Simulation summary

4H-SiC [P63mc]; PBE (remark: without LO-TO splitting); highest optical phonon frequency at Γ 896 cm^-1; vs measured: SiC (3C (zinc blende), F-43m): highest zone-centre phonon 797.5 cm⁻¹ (292 K, FTIR reflectance)
ferroelectric orthorhombic ZrO2, under uniaxial strain of +2.25% in the [001] direction; MACE-MPA-0 (machine-learned potential); cell volume per atom 12 A^3/atom; vs measured: unstrained ZrO2 (Pca21): volume 11.28 Å³/atom (diffraction)
rhombohedral BiSbSe2Te [R3m]; LDA; cell volume per atom 28 A^3/atom
tetragonal MgZnO2 [P4mm], under uniaxial strain of +1.5% in the [001] direction; HSE06@PBE; calculated min. direct gap 4.527 eV; vs measured: MgZnO2 (alloy, P63mc): band gap 4.5 eV (film)
monoclinic Zr3NbMo2N6 [Cm], biaxial ε_∥ = -1%, (010) plane; r2SCAN; cell volume per atom 11 A^3/atom
GaBAs2 [R3m], on the lattice of GaBP2; LDA; lowest optical phonon frequency at Γ (imaginary shown as negative) 63.64 cm^-1
V2MoO8, ultrathin sheet; r2SCAN; electron band mass 0.99 m_0
tetragonal CaMgNH [I-4m2]; PET-OMat-S (machine-learned potential); cell volume per atom 14 A^3/atom
layered hexagonal ScN, under uniaxial strain of -2% in the [0001] direction; PBEsol; a 3.707 Å; c 4.364 Å; ρ 3.770 g/cm3; average distance from each atom to its closest neighbor 2.140 Å; shortest Sc nearest-neighbour distance 2.140 Å; maximum first-shell Sc–neighbour separation r_max 2.182 Å; vs measured: unstrained ScN (phase not stated): density 4.21 g/cm³ (theoretical density, cubic)
monoclinic Cu2H2OS [Pm], under uniaxial strain of -2.4% in the [010] direction; PBE; a 4.298 Å; b-axis lattice constant 3.670 Å; ρ 4.141 g/cm3; average distance from each atom to its closest neighbor 1.482 Å; shortest Cu nearest-neighbour distance 1.995 Å; maximum first-shell Cu–neighbour separation r_max 2.595 Å
trigonal Ge5S4Se6 [P-3m1], biaxial ε_∥ = +1.2%, (0001) plane; rev-vdW-DF2; ε_zz (z normal to the (0001) plane) -1.162 %
monoclinic BiSb3Te6 [Cm], biaxial ε_∥ = +1%, (001) plane; PBE+D3(BJ); calculated energy band gap 0.0 eV; vs measured: unstrained BiSb3Te6 (alloy, R-3m): band gap 0.17 eV (FTIR absorption edge)
tetragonal Rb3K3Au2O2 [P-4m2]; PBE; cell volume per atom 33 A^3/atom
trigonal YVZr2 [P3m1]; PBE; ρ 5.787 g/cm3; average distance from each atom to its closest neighbor 2.982 Å; a 3.291 Å; c 29.57 Å; average of the 12 shortest interatomic distances from the V site 3.065 Å
trigonal In4TeSeS2 [P3m1]; PBE+D3(BJ); compression modulus 28 GPa
Ta4CN3 [Cmmm]; PBEsol; heat of formation -1.0 eV atom⁻¹
Pt2Si3 [P63/mmc], -2.25% biaxial strain in the (0001) plane; PBE; ε_zz (z normal to the (0001) plane) 1.494 %
Li2AgAl [F-43m]; rev-vdW-DF2; elastic modulus C44 48.39 GPa; Voigt-Reuss-Hill Poisson ratio ν_VRH 0.267; aggregate compressional wave velocity V_P 4.705 km/s; speed of sound (shear waves, polycrystal) 2.654 km/s; Debye temperature from elastic constants 350.9 K
WMoSe4 [P3m1]; HSE06; calculated energy band gap 0.0 eV; vs measured: Mo0.5W0.5Se2 (monolayer, P63/mmc): optical gap 1.65 eV (monolayer, 12 K, photoluminescence)
tetragonal Cu2SiO4 [I-42m]; SCAN; electronic density of states near the Fermi level (within about 0.2 eV) 0.466 states/eV per atom
hexagonal ScIn2P2Sb [P-6m2], at the lattice parameters of ScIn2P2As; PBE+D3(BJ); average distance from each atom to its closest neighbor 2.606 Å; average of the 5 shortest interatomic distances from the Sb site 2.849 Å
trigonal WMoN2 [P3m1], biaxial ε_∥ = -3%, (0001) plane; r2SCAN; electronic density of states near the Fermi level (within about 0.2 eV) 0.611 states/eV per atom
monoclinic Ga2Al3P3As2 [Cm]; LDA; calculated min. direct gap 1.724 eV
trigonal W2Se3Te [P3m1]; PBE+D3(BJ); ρ 9.707 g/cm3; average distance from each atom to its closest neighbor 2.569 Å; a 3.332 Å; c 13.03 Å; average of the 6 shortest interatomic distances from the W site 2.583 Å
NaTaO3 [Cmcm]; HSE06@PBE; calculated min. direct gap 5.684 eV; vs measured: NaTaO3 (perovskite, Pnma): band gap 4.0 eV (powder, solid-state synthesis at 850 °C)
wurtzite CdSe [P63mc], -2% uniaxial strain along [0001]; PET-OMat-S (machine-learned potential); lowest optical phonon frequency at Γ (imaginary shown as negative) 35.75 cm^-1
trigonal Pb3Ge5 [P3m1]; SevenNet-l3i5 (machine-learned potential) (remark: doubtful: it relaxed to a cell whose proportions differ from the given one's by over 8%); compression modulus 48 GPa
Rb2PdCl4 [P4/mmm]; MACE-MPA-0 (machine-learned potential) (remark: without LO-TO splitting); highest optical phonon frequency at Γ 313 cm^-1
CuBiSbCl [P3m1]; PET-MAD-S 1.6+D3(BJ) (machine-learned potential); compression modulus 34 GPa
hexagonal InN [P63/mmc]; PBEsol; ρ 8.267 g/cm3; average distance from each atom to its closest neighbor 2.349 Å; a 3.255 Å; c 5.641 Å; minimum distance from In to any other atom 2.349 Å; vs measured: InN (P63mc): density 6.81 g/cm³ (298 K)
orthorhombic WMo3S8 [Imm2], biaxial ε_∥ = -1.5%, (010) plane; PBE+D3(BJ); E(ε) − E(0) 7.549 meV atom⁻¹; direction-averaged in-plane stress σ_ip (positive for tension) -4.566 GPa
ilmenite NaSbO3, biaxial ε_∥ = +0.5%, (0001) plane; LDA; cell volume per atom 13 A^3/atom; vs measured: unstrained NaSbO3 (R-3): volume 12.92 Å³/atom (diffraction)